We ran DFT-PBEsol on LiZn₂GaAl (space group I-4m2) and found that its mean atomic volume is 17 Å3/atom.
When KAlSi (space group P-6m2) is calculated with DFT-PBEsol, the lowest optical phonon frequency at Γ (imaginary shown as negative) is 101.0 cm-1.
When CoCu5 (space group P4/mmm) is calculated with DFT (LDA) (remark: doubtful: it includes the strain energy of another functional's geometry), the ΔEf is 0.1 eV atom⁻¹.
We ran PBEsol+DMFT on Sc₂Co₃Ir (space group R-3m) and found that its largest persistent d-electron local moment in the paramagnet is 0.306 Bohr magnetons, its max. instantaneous d moment is 1.485 Bohr magnetons and its m*/m_band is 1.452.
When ordered TaSb₀.₂₅As₁.₇₅ (space group P1) is calculated with SOGGA, the DOS near EF (about ±0.4 eV) is 0.142 states/eV per atom.
We ran DFT-HSE06 on NbRu₂ (space group Fd-3m) and found that its DOS near EF (about ±0.2 eV) is 1.000 states/eV per atom, its Voigt–Reuss–Hill shear modulus is 105.4 GPa, its E_VRH is 282.3 GPa, its C11 is 401.7 GPa, its C12 is 236.2 GPa and its C44 is 124.0 GPa.
When PtCd₂ (space group Fm-3m) is calculated with SOGGA (remark: without LO-TO splitting), the top zone-centre optical mode is 146 cm-1.
We ran rVV10 on MgCd2Cl6 (space group C2/m) and found that its lowest optical phonon frequency at Γ (imaginary shown as negative) is 37.91 cm-1.
We ran DFT-PBEsol on SrSnSSe (space group Pmm2) (remark: doubtful: the gap is so narrow that the bands may be inverted) and found that its harmonic average of the effective mass of holes over crystal directions is 0.078 mₑ.
We ran DFT-PBEsol on KNCO (space group R3m) (remark: without LO-TO splitting) and found that its top zone-centre optical mode is 2232 cm-1.
We ran SevenNet-l3i5 (machine-learned potential) on MgBi₂O₆ (space group C2/m) (remark: without LO-TO splitting) and found that its top zone-centre optical mode is 631 cm-1.
We ran r2SCAN+SOC on Ti₃LiAl₂ (space group Cmmm) (on the lattice of Ti3ZnAl2) and found that its DOS near EF (about ±0.2 eV) is 0.989 states/eV per atom.
We ran DFT-r2SCAN on MgP (space group P-6m2) and found that its DOS near EF (about ±0.2 eV) is 0.175 states/eV per atom.
We ran DFT-PBEsol on CoRu₇ (space group Fm-3m) and found that its Poisson's ratio (Hill) is 0.236, its polycrystalline longitudinal sound velocity is 7.111 km/s, its transverse sound velocity vt of the polycrystalline aggregate is 4.182 km/s and its θD^el is 586.8 K.
We ran HSE06+D3 on Sb₂S₂Se (space group R-3m) (-1.5% biaxial strain in the (0001) plane) and found that its lowest optical phonon frequency at Γ (imaginary shown as negative) is 56.73 cm-1.
When Mn₂PdGe (space group P4/mmm) is calculated with DFT-r2SCAN, the total magnetic moment per atom is 2.0 Bohr magnetons per atom.
We ran DFT-r2SCAN on Ag₃In₂GaO₆ (space group C2/m) and found that its mean atomic volume is 14 Å3/atom.
When Mg₆SO₃Se₂ (space group P1) (+1% biaxial strain in the (100) plane) is calculated with DFT-r2SCAN, the mean atomic volume is 18 Å3/atom.
When scandium monotelluride (space group P-6m2) is calculated with PET-OMAD-S (machine-learned potential), the mean atomic volume is 24 Å3/atom. When ScTe (P63/mmc) is measured, the volume is 24.71 Å³/atom (293 K, diffraction).
When Ba₂NF (space group R-3m) (+1.6% biaxial strain in the (0001) plane) is calculated with DFT-PBEsol, the energy relative to the unstrained structure is 3.373 meV per atom and the average in-plane stress (tensile positive) is 1.499 GPa.
We ran DFT-PBEsol on ordered Ga₀.₅Al₀.₅BP₂ (space group Amm2) and found that its ΔEf is -0.2 eV atom⁻¹.
We ran DFT-r2SCAN on GaAl₅ (space group P-6m2) and found that its ρ0 × λ (∥ c) is 4.842 10⁻¹⁶ Ω m².
When NaLiSe (space group P4/nmm) is calculated with DFT-PBEsol, the lowest optical phonon frequency at Γ (imaginary shown as negative) is 99.67 cm-1, the direction-averaged optical dielectric constant is 4.556, the n∞ (orientational average) is 2.134 and the birefringence Δn (ne − no) is -0.034.
When Ba₂Mg₂As₂O (space group I4/mmm) is calculated with TASK, the harmonic average of the effective mass of holes over crystal directions is 0.579 mₑ.
When Zn2Ga2O5 (space group R3m) (+1.5% biaxial strain in the (10-10) plane) is calculated with r2SCAN+D4, the theoretical band-gap energy is 1.6 eV.
We ran PBEsol+D3(BJ) on Sr₄GeTeI₂ (space group P2/m) (+3% uniaxial strain along [100]) and found that its energy relative to the unstrained structure is 3.683 meV per atom and its uniaxial stress (tension positive) is 1.222 GPa.
We ran PET-OMat-S (machine-learned potential) on Ba₂LiAuAs₂ (space group P-6m2) and found that its lowest optical phonon frequency at Γ (imaginary shown as negative) is 61.65 cm-1.
We ran PET-MAD-S 1.6 (machine-learned potential) on RbK2NaI4 (space group P2/m) (remark: without LO-TO splitting) and found that its top zone-centre optical mode is 132 cm-1.
We ran HSE12s+SOC on Pb4SnS3Se2 (space group Imm2) and found that its mean atomic volume is 27 Å3/atom.
We ran MS-B86bl on Lu₂ZnTiO₆ (space group R-3) (remark: doubtful) and found that its CBM effective mass is 1.76 mₑ.
We ran DFT-PBEsol on HfRuIrAl (space group F-43m) (+1% uniaxial strain along [111]) and found that its mean atomic volume is 15 Å3/atom.
When Nb₄C₃ (space group I4/mmm) is calculated with DFT-r2SCAN, the DOS near EF (about ±0.2 eV) is 0.388 states/eV per atom.